| crystal | space group | system | experimental value | method | remark | result |
|---|---|---|---|---|---|---|
| Be2Cd3Te5 | Imm2, no. 44 | - | - | r2SCAN | - | bulk modulus B0 47 GPa |
| Ni3Se2 (trinickel diselenide) | Cmcm, no. 63 | on the lattice of Ni3Te2 | - | r2SCAN | - | mean nearest-neighbor separation 2.537 Å; average first-shell bond length around the Se site 2.619 Å |
| CdZn2HgSe4 | I-4 | - | - | PET-MAD-S 1.6 (machine-learned potential) | - | mean atomic volume 25.8 Å^3/atom |
| CdPb3S3Se3Zn2 | Cm, no. 8 | - | - | PBEsol | - | formation energy per atom -0.47 eV per atom |
| FePt3 | I4/mmm, no. 139 | - | FePt3 (Pm-3m): ordered moment = 3.3 μB (for Fe) | r2SCAN+SOC | - | mean density of states in a window of roughly ±0.2 eV centred on EF 0.782 states/eV per atom; largest local spin magnetic moment μ_spin 3.387 Bohr magnetons; largest absolute orbital contribution to an atom's magnetic moment 0.076 Bohr magnetons |
| hcp tantalum metal | - | - | - | AM05 | doubtful: it includes the strain energy of another functional's geometry | energy per atom referenced to the Pm-3n structure 255.4 meV per atom |
| Ni2PtRu3 | P3m1, no. 156 | - | - | r2SCAN | - | mean density of states in a window of roughly ±0.2 eV centred on EF 1.011 states/eV per atom; spin polarisation in the vicinity of the Fermi level -43.79 %; largest local spin magnetic moment μ_spin 0.976 Bohr magnetons; element-resolved orbital moment for the most magnetic element 0.058 Bohr magnetons |
| CaCu4Mg4Sc | P-1, no. 2 | - | - | HSE12s | - | mean density of states in a window of roughly ±0.2 eV centred on EF 0.489 states/eV per atom |
| NiRh2Se6 | C2/m, no. 12 | - | - | PBEsol | - | mean atomic volume 18.3 Å^3/atom |
| Hg2SO4 (mercury(I) sulfate) | P2/c, no. 13 | - | volume = 16.61 Å³/atom (diffraction) | rev-vdW-DF2 | - | mean atomic volume 17.0 Å^3/atom |
| Cs2YScO4 | P-3m1 | - | - | LDA | - | effective mass of electrons 0.46 m_e |
| C3Ta2Ti2W2 | C2/m, no. 12 | - | - | PBEsol | - | formation energy per atom -0.56 eV per atom |
| OSbSe | I4/mmm, no. 139 | - | - | MACE-MPA-0 (machine-learned potential) | - | formation energy per atom -0.77 eV per atom |
| AlAs2B3N2 | Pmm2, no. 25 | - | - | r2SCAN+D3(BJ) | - | formation energy per atom 0.08 eV per atom |
| O6Ti2Zr | P-3m1, no. 164 | - | - | PBEsol | - | formation energy per atom -3.10 eV per atom |
| LiAlO2 | P63/mmc | - | - | PBEsol+D3 | - | harmonic mean of the directional hole effective masses 1.128 m_e |
| TaSi2 (tantalum disilicide) | C2/m, no. 12 | -3% uniaxial strain along [001] | unstrained TaSi2 (P6422): volume = 14.47 Å³/atom (diffraction) | PBEsol | - | mean atomic volume 15.6 Å^3/atom |
| ordered Ta0.75Nb0.25 | Cmcm, no. 63 | - | - | mBEEF | - | mean density of states in a window of roughly ±0.2 eV centred on EF 1.349 states/eV per atom |
| IrNiSn8 | C222, no. 21 | - | - | SevenNet-0 (machine-learned potential) | - | formation energy per atom -0.19 eV per atom |
| CdMnNi6 | P-6m2, no. 187 | - | - | PET-OMat-S (machine-learned potential) | - | elastic constant C44 54.19 GPa; Poisson's ratio from the Hill-averaged bulk and shear moduli 0.330; polycrystalline P-wave velocity 5.140 km/s; S-wave velocity of the polycrystalline material 2.588 km/s; θD from elastic constants 375.7 K |
| TiMn5Ge2 | P-4m2 | at 12 GPa | - | PBEsol+SOC | - | mean density of states in a window of roughly ±0.2 eV centred on EF 1.141 states/eV per atom; largest local spin magnetic moment μ_spin 0.636 Bohr magnetons; largest absolute orbital contribution to an atom's magnetic moment 0.010 Bohr magnetons |
| CdCoF5 | Immm, no. 71 | - | - | PBEsol | - | mean atomic volume 14.2 Å^3/atom |
| akimotoite (magnesium metasilicate) | R-3, no. 148 | +3% biaxial strain in the (11-20) plane | unstrained MgSiO3 (enstatite, Pbca): band gap = 8.8 eV (300 K, normal-incidence specular reflectance) | mBJ | - | calculated VBM–CBM gap 7.61 eV |
| FeIrPd6 | P4/mmm, no. 123 | - | - | MACE-MPA-0 (machine-learned potential) | - | Voigt–Reuss–Hill shear modulus 79.65 GPa; Young's modulus (Voigt–Reuss–Hill average) 209.4 GPa; elastic constant C11 250.6 GPa; elastic constant C12 163.0 GPa; elastic constant C13 153.3 GPa; elastic constant C33 253.7 GPa |
| Sc2NaInSe4 | P2/m | - | - | PET-MAD-S 1.6 (machine-learned potential) | without LO-TO splitting | highest Γ-point phonon frequency 283 1/cm |
| IrMn | P4/mmm, no. 123 | +1% biaxial strain in the (001) plane | - | HSE06 | - | net magnetization 0.00 μ_B/atom |
| O6ScSr2Ta | P4/mmm, no. 123 | - | - | PBE0 | - | calculated minimum vertical band gap 3.572 eV |
| P2STe2 | R-3m, no. 166 | - | - | r2SCAN+D3(BJ) | - | formation energy per atom 0.13 eV per atom |
| Al6AsN5 | R3, no. 146 | +1% biaxial strain in the (0001) plane | - | DD-RSH-CAM | - | calculated minimum vertical band gap 3.368 eV |
| pyrite-type manganese ditelluride | - | - | - | HSE06 | - | net magnetization 1.67 μ_B/atom |
| TaNbO5 | P4/nmm | - | - | PBEsol | - | mean atomic volume 14.1 Å^3/atom |
| MnO8Rh2W | Cmmm, no. 65 | - | - | HSE06 | - | calculated VBM–CBM gap 0.00 eV |